Calculated properties

| crystal | symmetry | system | experiment | functional | remark | result |
|---|---|---|---|---|---|---|
| HfZrS₂Se₂ | - | nanosheet | - | r²SCAN | - | electron affinity 5.2 eV |
| diamond cubic tin | - | - | Sn (alpha (diamond cubic), Fd-3m): highest zone-centre phonon 196.7 cm⁻¹ (film, 300 K, Raman mapping) | GFN1-xTB (tight binding) | without LO-TO splitting | highest zone-center phonon 213 cm⁻¹ |
| Cd₂Hg₃ZnTe₆ | No. 156 | P3m1 ordered phase, 10% dissimilar pairs | - | PET-OMAD-S (machine-learned potential) | - | formation energy -0.2 eV per atom |
| PtAgCu₂ | No. 123 | - | - | GGA-PBEsol | doubtful | mean Fermi velocity 8.186 10⁵ m/s |